Calculated properties

Formula, Space group, experiment, Theory, Volume [Å³ per atom]
GdNi, Cmcm, volume = 20.66 Å³/atom (diffraction), vdW-DF2, 22